Simulation summary

Q: What does HSE06 give for Fe2CoGe (P4/mmm) (+1% biaxial strain in the (100) plane)?
A: The magnetization M is 2.01 μB/atom.
In experiments on unstrained Fe2CoGe (F-43m), the saturation moment per atom is 1.35 μB (polycrystal, 5 K, SQUID magnetometry at 5 T).

Q: What does PBEsol give for Rb4AuHCl2 (P2/m, monoclinic)?
A: The V/N is 34.9 Å³ per atom.

Task: estimate the r2SCAN result for 4H-zinc monosulfide (P63mc, hexagonal) (P = 7.5 GPa).
Answer: relative change in volume ΔV/V0 -7.704 %

Task: estimate the r2SCAN result for Ag2GeS3 (Cmc21).
Answer: unit cell dimension a 11.82 angstrom, lattice parameter b 7.039 angstrom, unit-cell parameter c 6.450 angstrom, calculated density 4.758 g/cm³, average nearest-neighbor distance 2.311 angstrom and average S nearest-neighbor distance 2.215 angstrom
Experiment gives it a = 11.788, b = 7.075, c = 6.343 Å (300 K, synchrotron powder XRD, on the paper's own axes) and a density of 4.82 g/cm³ (orthorhombic, experimental).

Q: What does r2SCAN give for Zr2Se (P63/mmc, hexagonal)?
A: The unit cell dimension a is 3.510 angstrom, the unit-cell parameter c is 12.34 angstrom, the calculated density is 6.597 g/cm³, the average nearest-neighbor distance is 2.775 angstrom, the smallest first-neighbour distance of zirconium is 2.775 angstrom and the longest Zr–neighbour distance in the first coordination sphere is 2.775 angstrom.

Q: What does HSE06 give for YPt2Au3 (Imm2, orthorhombic)?
A: The calculated band gap is 0.00 eV.

Task: estimate the PBEsol result for Ba2LaTaO6 (C2/m, monoclinic).
Answer: ΘD (elastic) 330.6 K

Q: What does TM give for D022 tantalum trialuminide (I4/mmm, tetragonal)?
A: The formation energy is -0.33 eV/atom.
Measurements on it find a formation enthalpy of -95.3 kJ/mol (298 K, Knudsen effusion mass spectrometry).

Q: What does r2SCAN give for Cu4AlGaS6 (Cm, monoclinic) (-1.2% (001) biaxial strain)?
A: The min. optical phonon freq. at Γ (imag. as negative) is 73.15 cm⁻¹.

Task: estimate the LDA result for ScIn2AlN4 (Cmmm, orthorhombic).
Answer: ΘD (elastic) 637.1 K

Q: What does HSE06 give for manganese distannide (I4/mcm, tetragonal)?
A: The magnetization M is 1.31 μB/atom.

Q: What does PBEsol give for Cd4SSeTe2 (Cm)?
A: The min. optical phonon freq. at Γ (imag. as negative) is 28.95 cm⁻¹.

Q: What does HSE06 give for KLaZr2O6 (P4/mmm, tetragonal)?
A: The V/N is 14.0 Å³ per atom.

Task: estimate the r²SCAN+D3(BJ) result for CsRb2TaPo4 (I-42m).
Answer: min. optical phonon freq. at Γ (imag. as negative) 27.22 cm⁻¹, average ε∞ 5.168 and polarization-averaged long-wavelength refractive index 2.273

Q: What does PET-OMAD-S (machine-learned potential) give for tetragonal barium tungsten oxide?
A: The G_VRH is 24.51 GPa, the isotropic Young's modulus in the Voigt–Reuss–Hill (VRH) scheme is 64.74 GPa, the elastic constant C11 is 93.76 GPa, the elastic constant C12 is 56.45 GPa, the elastic constant C13 is 41.36 GPa and the elastic constant C33 is 80.93 GPa.

Task: estimate the vdW-DF3-opt2 result for VIr3 (P63/mmc, hexagonal).
Answer: density of states N(E) averaged over approximately EF ± 0.2 eV 0.410 states/eV per atom